According to HSE06, trigonal W₂SSe₃ [P3m1] has a theoretical band gap of 1.34 eV. According to HSE06@PBE, trigonal MgZnSSe [P3m1] has a theoretical band gap of 2.64 eV. According to r2SCAN, rhombohedral Ga₅PAs₄ [R3m] ((0001)-plane biaxial strain: +1%) has a theoretical band gap of 1.00 eV. In experiments on unstrained Ga5PAs4 (alloy, F-43m), the band gap is 1.62 eV (300 K). According to LAK, tetragonal Si₂C₃ [I-4m2] (uniaxially strained by +1.2% along [001]) has a theoretical band gap of 1.88 eV. According to HSE06, hexagonal HgF [P6₃mc] has a theoretical band gap of 0.00 eV. At the BLYP level, rhombohedral Hf₃Sn₃N₈ [R3] shows a theoretical band gap of 1.25 eV. At the vdW-DF-cx level, ScAg2 [P6/mmm] (at 3 GPa) shows a theoretical band gap of 0.00 eV. At the PBEsol level, orthorhombic MgHf₂O₅ [Cmcm] (+2.25% strain along the [001] axis, no transverse cell relaxation) shows a theoretical band gap of 4.82 eV. At the PBE level, cubic La₂ScInO₆ [Fm-3m] shows a theoretical band gap of 2.60 eV. At the GFN1-xTB (tight binding) level, monoclinic Nb₂W₂Se₇Te [Cm] shows a theoretical band gap of 0.00 eV. According to PBEsol, rhombohedral Zn₅S₂Te₃ [R3m] has a theoretical band gap of 0.30 eV. At the LDA level, LaPt2GeSi [Pmm2] shows a theoretical band gap of 0.00 eV. According to HSE06@PBE, trigonal ZnPbSSe [P3m1] has a theoretical band gap of 1.39 eV. At the r2SCAN level, monoclinic Mg₃GeO₄ [Cm] shows a theoretical band gap of 2.61 eV. At the LDA level, tetragonal Ge₂HfSiO₆ [I4mm] (at 6 GPa) shows a theoretical band gap of 1.59 eV. According to PBE+SOC, trigonal Ba₃SiS [P3m1] (at 2 GPa) has a theoretical band gap of 0.42 eV.